Formula	Symmetry	Case	Theory	Remark	Result	experimental value
Cu₂Se	#164	-	PBEsol	-	mean atomic volume 16.2 Å³/atom	Cu2Se (F-43m): volume = 16.60 Å³/atom (diffraction)
(1 0 0) K₂MoO₄ surface	#12	-	r2SCAN	-	specific surface energy 0.27 J m⁻²	-
(1 0 0) Ir₂GeSi surface	#14	-	r2SCAN	on (100), O next to Ge, H to Ir	dissociative adsorption barrier of gas-phase H₂O (r2SCAN) 0.03 eV; r2SCAN E_act for H₂O_ads dissociation 0.44 eV; energy of the H₂O dissociation transition state with the r2SCAN functional 0.03 eV; r²SCAN co-adsorption energy of adjacent H₂O fragments -1.04 eV	-
(112̄0) SnGe₃Te₄ surface	#160	-	r2SCAN	-	specific surface energy 0.27 J m⁻²	-
PbMg₄Zn₁₄Sn₃Te₂O₃₂	#5	-	HSE06	-	computed E_gap 2.99 eV	-
Na₂TeO₃	#14	-	r2SCAN+rVV10	-	E_form -1.69 eV/atom	formation enthalpy = -1003 kJ/mol
CuBSe₂	#21	-	r2SCAN+rVV10	-	E_form -0.15 eV/atom	-
CsYTe4	P4/nbm	elements: metals	r2SCAN+rVV10	-	ΔE for the lowest-energy site swap of two unlike atoms 3.14 eV	-
Al₁₇O₂₁N₃	#8	-	HSE06	-	computed min. direct gap 5.80 eV	-
KCuZrTeSe₂	#62	-	r2SCAN	-	theoretical density 4.94 g/cm3; energy above the convex hull of competing phases 8 meV per atom; cohesive energy per atom 4.16 eV/atom	-
(1 3 1) Ti₃SiO surface	#63	-	r2SCAN	-	specific surface energy 1.94 J m⁻²	-
(0 1 0) NbGaSi surface	#43	-	r2SCAN	on (010), next to Nb	r2SCAN E_act for H₂_ads dissociation 0.25 eV; energy of the H₂ dissociation transition state with the r2SCAN functional -0.21 eV	-